rocksalt SrO [Fm-3m, No. 225] | BLYP (remark: without LO-TO splitting) | top zone-centre optical mode: 184 cm^-1; vs expt.: highest zone-centre phonon 224 cm⁻¹
LiF | RPBE (remark: without LO-TO splitting) | top zone-centre optical mode: 228 cm^-1; vs expt.: highest zone-centre phonon 305.2 cm⁻¹
Be [P6_3/mmc, No. 194] | PBE0 (remark: without LO-TO splitting) | top zone-centre optical mode: 715 cm^-1
cubic SiP2O7 [Pa-3, No. 205] | rVV10 (remark: without LO-TO splitting) | top zone-centre optical mode: 1283 cm^-1; vs expt.: highest zone-centre phonon 1234 cm⁻¹ (cubic, polycrystal, Ag mode, Raman spectroscopy)